{"formula": "K2TlNpO6", "sg": "#225", "xc": "DFT-r2SCAN", "formation energy [eV per atom]": -2.1}
{"formula": "Fr2P3", "sg": "Fmmm", "xc": "r2SCAN+rVV10", "formation energy [eV per atom]": -0.6}
{"formula": "FrCu2IBr2", "sg": "#11", "xc": "r2SCAN+rVV10", "formation energy [eV per atom]": -0.9}
{"formula": "La6PdIn2", "sg": "#189", "xc": "DFT-r2SCAN", "formation energy [eV per atom]": -0.5}
{"formula": "Cs2MgBr4", "sg": "#139", "xc": "r2SCAN+rVV10", "formation energy [eV per atom]": -1.9}
{"formula": "Ru2I3Br3", "sg": "Pm", "xc": "r2SCAN+rVV10", "formation energy [eV per atom]": -0.3}
{"formula": "Pt3Zn5", "sg": "Cmmm", "xc": "DFT-r2SCAN", "formation energy [eV per atom]": -0.5}
{"formula": "La5FeAu2", "sg": "#55", "xc": "DFT-r2SCAN", "formation energy [eV per atom]": -0.4}
{"formula": "HfAgGe", "sg": "#139", "xc": "DFT-r2SCAN", "formation energy [eV per atom]": -0.4}
{"formula": "YSc2Ga4", "sg": "#71", "xc": "DFT-r2SCAN", "formation energy [eV per atom]": -0.7}
{"formula": "Ni12RhGe3", "sg": "P4/mmm", "xc": "DFT-r2SCAN", "formation energy [eV per atom]": -0.2}
{"formula": "Na6MnBr6Cl2", "sg": "Fm-3m", "xc": "r2SCAN+U+rVV10", "formation energy [eV per atom]": -1.8}
{"formula": "RbAgH2Br4", "sg": "I222", "xc": "r2SCAN+rVV10", "formation energy [eV per atom]": -0.7}
{"formula": "Zr2IrZn", "sg": "Amm2", "xc": "DFT-r2SCAN", "formation energy [eV per atom]": -0.6}
{"formula": "V2Cr4Zn3C3", "sg": "#15", "xc": "DFT-r2SCAN", "formation energy [eV per atom]": -0.1}
{"formula": "Rb6TeO6", "sg": "#148", "xc": "DFT-r2SCAN", "formation energy [eV per atom]": -1.4}
{"formula": "LaMg2NbN4", "sg": "#31", "xc": "DFT-r2SCAN", "formation energy [eV per atom]": -1.3}
{"formula": "NaCuUSe3", "sg": "#63", "xc": "DFT-r2SCAN", "formation energy [eV per atom]": -1.3}
{"formula": "CuGa2O4", "sg": "#141", "xc": "DFT-r2SCAN", "formation energy [eV per atom]": -1.6, "expt.": "CuGa2O4 (Fd-3m): formation enthalpy = -1228 kJ/mol, or -1.8182 eV/atom (298 K)"}
{"formula": "NdOF", "sg": "#62", "xc": "DFT-r2SCAN", "formation energy [eV per atom]": -4.1, "expt.": "NdOF (R-3m): formation enthalpy = -1202 kJ/mol, or -4.152 eV/atom (powder, 298 K, oxide melt drop solution calorimetry)"}
{"formula": "LiGeSbO5", "sg": "#15", "xc": "DFT-r2SCAN", "formation energy [eV per atom]": -1.8}
{"formula": "C18H18N4O6", "sg": "P1", "xc": "r2SCAN+rVV10", "formation energy [eV per atom]": -0.2}
{"formula": "MgHfPd", "sg": "#129", "xc": "DFT-r2SCAN", "formation energy [eV per atom]": -0.5}
{"formula": "CeSbO4Cl", "sg": "#12", "xc": "DFT-r2SCAN", "formation energy [eV per atom]": -2.2}
{"formula": "C4H10N2O", "sg": "#14", "xc": "r2SCAN+rVV10", "formation energy [eV per atom]": -0.3}
{"formula": "AcBeBrF4", "sg": "#12", "xc": "DFT-r2SCAN", "formation energy [eV per atom]": -3.6}
{"formula": "LaEuGe2O7", "sg": "C2", "xc": "DFT-r2SCAN", "formation energy [eV per atom]": -2.6}
{"formula": "Sc5Sb3S", "sg": "#193", "xc": "DFT-r2SCAN", "formation energy [eV per atom]": -1.3}
{"formula": "GdTeBr", "sg": "#59", "xc": "r2SCAN+rVV10", "formation energy [eV per atom]": -1.8}
{"formula": "La3Ni8Zn3", "sg": "Immm", "xc": "DFT-r2SCAN", "formation energy [eV per atom]": -0.3}
{"formula": "BaYCuS3", "sg": "#63", "xc": "DFT-r2SCAN", "formation energy [eV per atom]": -2.0}
{"formula": "MgIrAgIn", "sg": "#216", "xc": "DFT-r2SCAN", "formation energy [eV per atom]": -0.2}